Formula & Space group & Case & Theory & Remark & Calculated minimum direct band gap [eV] & lab value \\
\hline
trigonal MgZn2O3 & P3m1 & P3m1 ordered phase, 17% dissimilar pairs & HSE06@PBE & - & 2.888 & MgZn2O3 (alloy, P63mc): band gap 3.99 eV (film, optical transmission) \\
hexagonal zinc monosulfide & - & - & r²SCAN+D3(BJ) & - & 2.626 & band gap 3.91 eV (2H, 2 K, gap at Gamma) \\
rock-salt YbSe & Fm-3m & +3% biaxial strain in the (001) plane, other dimensions held & HSE06 & 4f levels left out & 3.693 & - \\
hexagonal cadmium monosulfide & - & external pressure of 4 GPa & HSE06@PBE & - & 2.168 & CdS (P63mc) at ambient pressure: band gap 2.4 eV (295 K) \\
LaYAl2O6 & I-42m & at 1.5 GPa & SCAN & - & 4.220 & - \\
tetragonal LaOCl & P4/nmm & - & PBEsol & - & 4.317 & - \\
cubic ordered Mg0.5Cd0.5Ga2O4 & F-43m & - & rSCAN & - & 2.682 & - \\
rhombohedral ordered CdSe0.5Te0.5 & R3m & ε_biax = +2% in the (0001) plane, all other strains zero & r²SCAN+rVV10 & - & 0.607 & - \\